First-principles data

α-quartz-type BPO₄, compare: structure by RPBE -> RPBE equilibrium volume 10.37 A^3/atom, E_form (GGA-RPBE) -2.070 eV per atom; vs lab value: volume = 9.48 Å³/atom (diffraction)
AgAsO₃ (space group R-3) by DFT (r2SCAN) -> average volume per atom 11.9 A^3/atom; vs lab value: AgAsO3 (Pca21): volume = 13.57 Å³/atom (diffraction)
Ba₂Ca(BO₃)₂ (space group R-3m) by DFT (r2SCAN) -> magnetization M 0.00 μB/atom
BaReO3Cl3 (space group R3) by r2SCAN+rVV10 -> E_f -2.00 eV per atom
V₂MoO₈ (space group P2₁/m) by r2SCAN+rVV10 -> G 45 GPa, Young modulus 116 GPa
SrCa₂AsN (space group Pnma) by DFT (r2SCAN) -> mass per unit volume 3.70 g/cm³, energy relative to the most stable decomposition products 17 meV per atom, cohesion energy 3.94 eV per atom
Na₂TiF₆ (space group P-3m1) by DFT (r2SCAN) -> mass per unit volume 2.89 g/cm³, energy relative to the most stable decomposition products 37 meV per atom, cohesion energy 4.77 eV per atom; vs lab value: density = 2.78 g/cm³ (hexagonal)
RbSrCl₃ (space group I4mm) by r2SCAN+rVV10 -> average volume per atom 27.9 A^3/atom
NaNbCl₆ (space group C2) by r2SCAN+rVV10 -> E_f -1.71 eV per atom
Ba₅SrO₂(CO₄)₂ (space group C2), gap: HSE06, wavelength: 589, thickness: 500 by r2SCAN with independent particles and HSE06's gap -> polarization anisotropy of the absorption onset 0.28 eV, optical absorption coefficient α at 589 nm 0.00 per μm, maximum theoretical power conversion efficiency (PCE) of a solar absorber layer 500 nm thick 0.0 %, IPA optical dielectric constant 3.46, V-number 46.6
Zr2Te3I (space group P21/m) by r2SCAN+rVV10 -> mass per unit volume 6.07 g/cm³, energy relative to the most stable decomposition products 20 meV per atom, cohesion energy 4.54 eV per atom, D(E_F) 0.47 per eV per atom
HoIrAl (space group Pnma) by DFT (PBE) (remark: 4f moments left out) -> magnetization M 0.00 μB/atom
Li₃CuO₂ (space group Pnnm) by r2SCANh -> computed VBM–CBM gap 2.67 eV
RbCuAu₂Te₂ (space group Cmme) by r2SCAN+rVV10 -> magnetization M 0.00 μB/atom
K₂Mg₃Sn₃O₁₀ (space group C2/m), spin polarization neglected by DFT (r2SCAN) -> average volume per atom 14.6 A^3/atom
Ta₂W₃C₄ (space group P6₃/mmc) by DFT (r2SCAN) -> G 177 GPa, Young modulus 453 GPa